DFT results

Compound & Symmetry & Case & Functional & Remark & Result & experiment \\
\hline
molybdenum(IV) selenide & - & free-standing 2D crystal, keeping the MoS$_2$ lattice & MS2 & - & EA 3.85 eV & - \\
Co2 Ru2 Ta1 Ti1 & Imm2 & - & r²SCAN & - & DOS near E$_F$ (about ±0.2 eV) 1.137 states/eV per atom & - \\
Ca2CoTaO6 & P21/m & - & PBE+U & - & lattice parameter a 5.479 Å; cell length b 7.667 Å; lattice parameter c 5.659 Å; cell angle beta (conventional cell) 90.30 ° & - \\
ordered TaAs$_{0.5}$P$_{0.5}$ & Imm2 & +4.5% strain applied along the [010] axis & MACE-MPA-0 (machine-learned potential) & - & mean atomic volume 16.8 Å^3/atom & - \\
wurtzite zinc monosulfide & - & +1.5% strain applied along the [0001] axis & GW (G0W0 from PBEsol) & - & computed band-gap energy 3.29 eV & unstrained ZnS (2H, P63mc): band gap = 3.91 eV (2 K, gap at Gamma) \\
LiVF3 & R-3 & -0.5% biaxial strain in the (0001) plane & GGA-PBEsol & - & lattice parameter a 4.804 Å; lattice parameter c 15.13 Å; volumetric mass density 3.784 g/cm^3; mean NN distance 1.931 Å; minimum distance from Li to its nearest neighbors 1.899 Å; longest Li–X distance (X = first-shell neighbor) 2.115 Å & - \\
Mg1 N4 Si2 Zn1 & P2$_1$ & -1.5% strain applied along the [001] axis & MACE-MPA-0 (machine-learned potential) & - & mean atomic volume 10.7 Å^3/atom & - \\
strontium hafnium oxide & Cmcm & - & MACE-MPA-0 (machine-learned potential) & - & mean atomic volume 13.9 Å^3/atom & - \\
C1 Ge2 Pb3 & P3m1 & - & r2SCAN+SOC & - & computed band-gap energy 0.00 eV & - \\
gallium monophosphide & - & - & GGA-PBEsol & - & mean atomic volume 20.1 Å^3/atom & volume = 20.24 Å³/atom (diffraction) \\
Nb$_4$C$_3$Al MAX phase & - & - & PET-OMat-S (machine-learned potential) & - & mean atomic volume 13.2 Å^3/atom & - \\
titanium disulphide & P$\bar{3}$m1 & under biaxial strain of +2.4% in the (0001) plane & PBE+D2 & - & lowest Γ-point phonon frequency excluding acoustic modes (imaginary reported as negative) 105.2 cm^-1 & - \\
Ge3STe2 & P-3m1 & - & PET-OMAD-S (machine-learned potential) & without LO-TO splitting & highest-frequency Γ mode without LO–TO splitting 189 cm^-1 & - \\
RuTaO4 & Cmmm & at 5 GPa & GGA-PBE & - & magnetic moment per atom 0.10 μB/atom & - \\
Hf2 N5 Nb1 Zr2 & I4/mmm & at 5 gigapascals & PET-OMAD-S (machine-learned potential) & - & mean atomic volume 11.2 Å^3/atom & - \\
B1 N5 Sc4 & C2/m & - & GGA-PBE & - & volumetric mass density 4.081 g/cm^3; mean NN distance 2.082 Å; lattice parameter a 10.29 Å; cell length b 3.013 Å; lattice parameter c 7.581 Å; cell angle beta (conventional cell) 115.5 ° & - \\
SiO2 & P6222 & - & AM05 & - & mean atomic volume 13.9 Å^3/atom & volume = 13.23 Å³/atom (diffraction) \\
Fe1 Ni3 & R$\bar{3}$m & +1% strain applied along the [11$\bar{2}$0] axis & GGA-PBEsol & - & lattice parameter c 24.15 Å; volumetric mass density 9.094 g/cm^3; mean NN distance 2.456 Å; minimum distance from Fe to its nearest neighbors 2.456 Å; longest Fe–X distance (X = first-shell neighbor) 2.482 Å; average lateral strain -0.294 % & - \\
Al5 C4 Si2 Ta1 & P$\bar{3}$m1 & - & LAK & doubtful: it includes the strain energy of another functional's geometry & E$_{form}$ 0.05 eV atom⁻¹ & - \\
GaAlO3 & R-3 & R-3 order with 62% unlike pairs & GGA-PBEsol & - & mean atomic volume 9.2 Å^3/atom & - \\
Ag1 Co3 & Pmmm & - & GGA-PBE & - & DOS near E$_F$ (about ±0.2 eV) 1.089 states/eV per atom; avg. Fermi velocity v$_F$ 2.780 10⁵ m/s; spin polarisation near the Fermi level -71.49 %; maximum spin magnetic moment on a single atom 1.712 μ_B & - \\
Al1 Ga1 Mg1 O4 & Imma & under biaxial strain of +1% in the (001) plane & GGA-PBE & - & effective mass of electrons 0.32 m_0 & - \\
Ba1 Ca1 O6 Zr2 & Pmm2 & - & MACE-MPA-0 (machine-learned potential) & - & incompressibility 129 GPa & - \\
Cd4MnSe5 & R3m & - & r²SCAN & - & maximum spin magnetic moment on a single atom 4.430 μ_B & - \\
ordered Ge$_{0.5}$Si$_{2.5}$N$_4$ & R$\bar{3}$m & - & GGA-PBEsol & - & lattice parameter a 5.542 Å; lattice parameter c 13.64 Å; volumetric mass density 4.465 g/cm^3; mean NN distance 1.822 Å; minimum distance from Ge to its nearest neighbors 1.957 Å; longest Ge–X distance (X = first-shell neighbor) 1.957 Å & - \\
Mn3Co2Pt5 & P2/m & +1.12% shear strain between [001] and [010] & GGA-PBE & - & computed band-gap energy 0.00 eV & - \\
4H-SiC & P63mc & at 2.5 GPa & GGA-PBEsol & without LO-TO splitting & highest-frequency Γ mode without LO–TO splitting 915 cm^-1 & SiC (3-layer polytype, F-43m) at ambient pressure: highest zone-centre phonon = 795 cm⁻¹ (Raman) \\
Al2 N3 Y1 & P$\bar{3}$m1 & - & GGA-PBE & - & elastic stiffness constant C$_{33}$ 478.1 GPa; elastic stiffness constant C$_{44}$ 121.5 GPa; Poisson's ratio (Voigt–Reuss–Hill average) 0.253; v$_L$ (polycrystal) 8.586 km s⁻¹; isotropic aggregate V$_S$ 4.935 km s⁻¹; θ$_D$ from the mean sound velocity 744.8 K & - \\
Mg3 Se2 Sn1 Te2 & Pmmm & +0.75% strain applied along the [001] axis & r²SCAN & - & DOS near E$_F$ (about ±0.2 eV) 0.044 states/eV per atom; ΔE vs. the undeformed cell 0.380 meV/atom; uniaxial stress (tension positive) 0.646 GPa & - \\
ordered Ta$_{0.5}$Nb$_{0.5}$C & P$\bar{6}$m2 & - & LDA & - & DOS near E$_F$ (about ±0.2 eV) 0.788 states/eV per atom; avg. Fermi velocity v$_F$ 3.672 10⁵ m/s & - \\
Ge1 Sc2 Se2 Te2 & Imm2 & - & GGA-PBE & - & volumetric mass density 5.106 g/cm^3; mean NN distance 2.716 Å; lattice parameter a 5.666 Å; cell length b 5.806 Å; lattice parameter c 11.38 Å; average Sc-site bond length (6 nearest neighbors) 2.846 Å & - \\
Hf1 N3 Nb2 & I4/mmm & under biaxial strain of +1.5% in the (110) plane & GGA-PBEsol & - & mean atomic volume 11.1 Å^3/atom & - \\